Volume: calculated and measured

CsNa2BO3 (Pmmn). Calculations give 14.41 Å³/atom with SevenNet-l3i5+D3(BJ) (machine-learned potential), 14.36 Å³/atom with DFT (r2SCAN), 15.02 Å³/atom with DFT-PBE, 14.1 Å³/atom with r2SCAN+rVV10 and 15.16 Å³/atom with MACE-MPA-0 (machine-learned potential). Experiment gives 14.52 Å³/atom (diffraction).

CuC6H10O4N2·2H2O (P21). Calculations give 8.14 Å³/atom with r2SCAN+rVV10. Experiment gives 8.85 Å³/atom (296 K, diffraction).

CsEuBr3 (Pnma). Calculations give 39.08 Å³/atom with r2SCAN+rVV10. Experiment gives 40.32 Å³/atom (299 K, diffraction).

C3H7NO4 (Pna21). Calculations give 8.64 Å³/atom with r2SCAN+rVV10. Measurements give 9.27 Å³/atom (294 K, diffraction).